Computed values

With HSE06 hybrid DFT, we obtain for C₄HfSi₃ (space group Amm2) (Imm2 order with 42% unlike pairs) a crystallographic density Dx of 5.538 g/cm^3, an average nearest-neighbor distance ⟨dNN⟩ of 1.916 angstrom, an a of 3.183 angstrom, a cell length b of 6.454 angstrom and a c of 9.072 angstrom. With r2SCAN meta-GGA, we obtain for Ge₂In₂S₇ (space group Fd-3m) a formation energy from the elements of -0.22 eV atom⁻¹. With r2SCAN meta-GGA, we obtain for LuRbTe₂ (space group P6₃/mmc) an average electron effective mass of 0.47 m0. With HISS, we obtain for Rh₂Se₆Sr (space group P-31m) a calculated bandgap of 0.00 eV. With r2SCAN meta-GGA, we obtain for CuPd₄Pt₃ (space group I4/mmm) (at 15 GPa) a DOS within ~0.2 eV of EF of 1.190 states/eV per atom. With PET-OMAD-S (machine-learned potential), we obtain for ordered In₀.₂Ga₀.₈P₀.₂As₀.₈ (space group R3m) a bulk modulus of 63 GPa. With DFT (PBEsol), we obtain for Cr₅NiTe₈ (space group P2/m) a calculated bandgap of 0.00 eV. With SevenNet-0 (machine-learned potential), we obtain for cesium hexafluorouranate(V) (CsUF₆) (space group R-3) an elastic stiffness constant C44 of 6.80 GPa, a Poisson's ratio (Voigt–Reuss–Hill average) of 0.252, a polycrystalline longitudinal sound velocity of 2.524 km s⁻¹, an aggregate shear-wave velocity VS of 1.452 km s⁻¹ and a θD from the mean sound velocity of 174.3 K. With PET-OMAD-S (machine-learned potential), we obtain for tetragonal scheelite bismuth vanadate (-1% uniaxial strain along [001]) an average volume per atom of 12.5 A^3/atom. Experimentally, unstrained BiVO4 (Pbcn) has a volume of 13.44 Å³/atom (diffraction). With rVV10, we obtain for Fe2Ga2O5 (space group P-3m1) an average volume per atom of 11.4 A^3/atom. Calculations on C₁₆H₁₀O₄S₁₀ (space group P-1) with r2SCAN+D3(BJ) yield an average volume per atom of 13.3 A^3/atom. In experiments on it, the volume is 13.41 Å³/atom (110 K, diffraction). With DFT-LDA, we obtain for fct CoPt (+1.12% shear strain between [100] and [001]) a calculated bandgap of 0.00 eV. Experiment gives unstrained CoPt (phase not stated) a band gap of 0 eV (metallic, no gap). With EV93, we obtain for C₁₈H₁₆N₂O₄ (space group P-1) a calculated bandgap of 2.63 eV. With PET-MAD-S 1.6 (machine-learned potential), we obtain for MoTaW₂ (space group Fm-3m) an average volume per atom of 16.3 A^3/atom. With r2SCAN meta-GGA, we obtain for Co₃Ni₃W₂ (space group R32) (+2.25% biaxial strain in the (0001) plane) a DOS within ~0.2 eV of EF of 0.718 states/eV per atom, an energy relative to the unstrained structure of 15.67 meV per atom and a mean in-plane stress σ∥ (positive = tensile) of 9.416 GPa. Calculations on InMnRh₂ (space group P4/mmm) (-2% biaxial strain in the (001) plane) with LAK yield a DOS within ~0.2 eV of EF of 0.277 states/eV per atom, a ⟨vF⟩ of 6.156 10⁵ m/s, a spin polarization near EF of 25.38 % and a maximum spin magnetic moment on a single atom of 3.953 Bohr magnetons.